At the DFT-PBEsol level, tetragonal Ge2 Nb1 Sb2 Zr1 (space group P4mm, #99) shows a softest optical mode frequency at q = 0 (negative if unstable) of 103.8 1/cm, a phonon-limited in-plane resistivity ρab at 300 K of 19.17 μΩ·cm, a phonon-limited resistivity along the c axis at 300 K of 93.24 μΩ·cm, an electron-phonon mass enhancement parameter λ of 0.213 and an electronic mean free path at T = 300 K of 11.25 nm.

According to r²SCAN+rVV10, orthorhombic Ag3 Mo1 (space group Pmmm, #47) has a mean atomic volume of 17 A^3/atom.

According to DFT (LDA), tetragonal Ag1 Au5 Pt2 (space group I4/mmm, #139) (ε = -3% along [110], all other strain components zero) has a N(E) within ~0.2 eV of EF of 0.428 states/eV per atom.

According to rVV10, SnGeSe2 (space group Cm) has a frequency of the highest optical mode at Γ in the computed cell of 219.8 1/cm and a ΔE_mix vs. I4/m GeSe and I4/m SnSe of 6.176 meV/atom.

According to DFT-r2SCAN, rhombohedral vanadium(IV) telluride (VTe2) (space group R3m, #160) (in the unit cell of TaTe2) has a N(E) within ~0.2 eV of EF of 0.268 states/eV per atom, a mean Fermi speed of 2.085 10⁵ m/s, a spin polarisation near the Fermi level of 76.02 % and a max. atomic spin moment ms of 1.358 μB.

At the DFT-PBEsol level, orthorhombic Al3 Fe2 Mn1 (space group Cmmm, #65) shows a N(E) within ~0.4 eV of EF of 0.946 states/eV per atom, a spin polarisation near the Fermi level of 15.62 %, a frequency of the highest optical mode at Γ in the computed cell of 404.3 1/cm and a max. atomic spin moment ms of 1.913 μB.

According to DFT-r2SCAN, rhombohedral Ga1 Li1 Ni1 Sr1 (space group R3m, #160) (remark: without LO-TO splitting) has an ω_max(Γ) of 411 1/cm.

According to r²SCAN+rVV10, alpha-tin(II) selenide (space group Pnma, #62) ([010], [100] shear strain component = +6.75%) has a softest optical mode frequency at q = 0 (negative if unstable) of 28.95 1/cm.

According to rVV10, trigonal S2 Se4 Ti1 Zr2 (space group P3m1, #156) has a formation energy per atom of -1.3 eV/atom.

In the lab, ZnSe (F-43m) shows a volume of 22.55 Å³/atom (diffraction). At the DFT-r2SCAN level, tetragonal zinc monoselenide (ZnSe) (space group I4/m, #87) shows a mean atomic volume of 27 A^3/atom.

In the lab, ZrO2 (phase not stated) shows an electronic permittivity of 4.8 (refractive index squared) and a refractive index of 2.1 (at 633 nm). At the r²SCAN+D3(BJ)-ATM level, antipolar orthorhombic zirconium oxide shows an ε∞ (isotropic average) of 5.081 and a mean long-wavelength refractive index of 2.254.

According to PET-OMat-S (machine-learned potential), monoclinic Ag1 Ba1 I3 (space group C2/m, #12) has a formation energy per atom of -1.3 eV/atom.

According to MS0, trigonal magnesium carbonate (MgCO3) (space group P321, #150) (ε = +2% along [0001], all other strain components zero) has a strain-induced change in total energy of 1.561 meV/atom and a uniaxial stress (tension positive) of 3.307 GPa.

According to MACE-MPA-0 (machine-learned potential), Tl4SbAsBi2 (space group I-4) has a GH of 6.07 GPa, a Young's modulus (Voigt–Reuss–Hill average) of 17.07 GPa, an elastic constant C11 of 35.99 GPa, an elastic constant C12 of 27.02 GPa, an elastic constant C13 of 26.82 GPa and an elastic constant C33 of 37.97 GPa.

According to DFT-r2SCAN, tetragonal Al1 Mo1 Ti2 (space group P42/mmc, #131) has a mean atomic volume of 16 A^3/atom.

In experiments on unstrained KN3 (I4/mcm), the highest zone-centre phonon is 2030 cm⁻¹ (powder, IR spectroscopy). According to DFT-r2SCAN, rhombohedral potassium azide (KN3) (space group R-3m, #166) ([1-100], [11-20] shear strain component = +2.25%) (remark: without LO-TO splitting) has an ω_max(Γ) of 2146 1/cm.

According to HISS, hexagonal Al1 C2 Nb3 (space group P63/mmc, #194) has a N(E) within ~0.4 eV of EF of 0.163 states/eV per atom.

At the MS2 level, hexagonal As1 Hf1 P1 Ti1 (space group P63mc, #186) shows a mean atomic volume of 17 A^3/atom.

According to HSEsol, TiPdAu (space group I4mm) (remark: without LO-TO splitting) has an ω_max(Γ) of 225 1/cm.

At the rVV10 level, As4S3O (space group P1) (-1.5% biaxial strain in the (001) plane) shows a mean atomic volume of 22 A^3/atom.

At the r²SCAN+SOC level, triclinic Mo4 Ta1 (space group P-1, #2) shows a N(E) within ~0.4 eV of EF of 0.470 states/eV per atom.

At the PBE0 level, CsLiAg2Br4 (space group I222) shows a calculated E_gap of 4.1 eV.

According to BLYP, CdZnS2 (space group Pmc21) has a calculated E_gap of 1.5 eV.

As measured, unstrained Cu2HgSnSe4 (stannite, I-42m) has a band gap of 0.17 eV (300 K, direct). According to DFT-r2SCAN, stannite-type Cu2HgSnSe4 (uniaxially strained by +1.5% along [110]) has a calculated E_gap of 0.0 eV.